{"compound": "bcc lithium metal", "method": "DFT-r2SCAN", "volume [Å³ per atom]": 21.2, "lab value": "volume = 21.61 Å³/atom (293 K, diffraction)"}
{"compound": "tantalum arsenide", "space_group": "I4₁md, #109", "system": "(100) surface plane, 3.5 Å slab", "method": "DFT-PBE", "surface energy [J/m²]": 1.61}
{"compound": "Ga₂SSe", "space_group": "P3̄m1, #164", "system": "2D form, thickness 1 layer", "method": "PBE+D3(BJ)", "remark": "doubtful", "electron affinity [eV]": 3.90}
{"compound": "zinc germanium nitride", "space_group": "R3m, #160", "system": "(112̄0) surface plane, 6.4 Å slab", "method": "DFT-PBEsol", "theoretical smallest direct gap [eV]": 0.749, "lab value": "bulk ZnGeN2 (orthorhombic, Pna21): band gap = 3.3 eV (direct)"}
{"compound": "C15 ZrV2", "space_group": "Fd-3m", "system": "Ta substituting for Zr, 1 in 8", "method": "DFT (LDA)", "density of states within about 0.4 eV of the Fermi level [states/eV per atom]": 1.765}
{"compound": "Fe3CoPtNi", "space_group": "P3m1", "method": "PET-OMat-S (machine-learned potential)", "shear modulus (Hill average) [GPa]": 52.22, "Young's modulus (Hill average) [GPa]": 142.4, "elastic constant C11 [GPa]": 287.6, "elastic constant C12 [GPa]": 128.0, "elastic constant C13 [GPa]": 100.5, "elastic constant C33 [GPa]": 338.6}
{"compound": "Al₂As₃Ga", "space_group": "Immm, #71", "system": "(001) surface plane, 5.6 Å slab", "method": "DFT-PBEsol", "density of states within about 0.2 eV of the Fermi level [states/eV per atom]": 0.634}
{"compound": "fergusonite lanthanum niobate", "space_group": "C2/c, #15", "method": "SevenNet-0 (machine-learned potential)", "remark": "doubtful", "formation energy [eV per atom]": -3.14}
{"compound": "Ag₂AlGaSe₄", "space_group": "I4̄, #82", "system": "Cd-for-Ga substitution, 1/4 substitution", "method": "DFT-PBEsol", "lattice constant a [Å]": 5.911, "lattice constant c [Å]": 11.25, "mean distance from the doped site to its 4 nearest neighbours [Å]": 2.600, "change in volume per atom [%]": 1.105}
{"compound": "Au₂GeNa₂Pb", "space_group": "Cm, #8", "method": "DFT-PBE", "formation energy [eV per atom]": -0.28}
{"compound": "alpha-AgF2", "space_group": "Pbca", "method": "PBEsol+D3(BJ)", "remark": "doubtful: it includes the strain energy of another functional's geometry", "formation energy [eV per atom]": -1.02, "lab value": "formation enthalpy = -359.6 kJ/mol (298 K)"}
{"compound": "wurtzite aluminum arsenide", "space_group": "P6₃mc, #186", "system": "(112̄0) surface plane, 4.0 Å slab", "method": "DFT-PBEsol", "electron affinity [eV]": 3.78, "lab value": "AlAs (zincblende, F-43m): electron affinity = 3.5 eV (298 K)"}
{"compound": "zinc-blende cadmium telluride", "method": "DFT-PBE", "theoretical smallest direct gap [eV]": 0.778, "lab value": "band gap = 1.5 eV (zinc blende)"}
{"compound": "titania", "space_group": "Fd3̄m, #227", "system": "F-for-O substitution, x_F = 25%", "method": "B3LYP", "theoretical gap between filled and empty levels [eV]": 0.000}
{"compound": "calcite-type GaBO3", "space_group": "R-3c", "system": "neutral O vacancy, 40-atom cell", "method": "LAK", "theoretical widest gap near the Fermi level [eV]": 3.617, "theoretical gap between filled and empty levels [eV]": 3.617}
{"compound": "Ag₆Au₂BiPb₆Sb", "space_group": "Amm2, #38", "method": "DFT-PBEsol", "density of states within about 0.4 eV of the Fermi level [states/eV per atom]": 0.372}